Benchmark for C7H8ClN3O4 (Cc)

### Volume
| source | value | notes |
|---|---|---|
| lab | 10.35 Å³/atom | 100 K, diffraction |
| r2SCAN+rVV10 | 9.92 Å³/atom | calculated |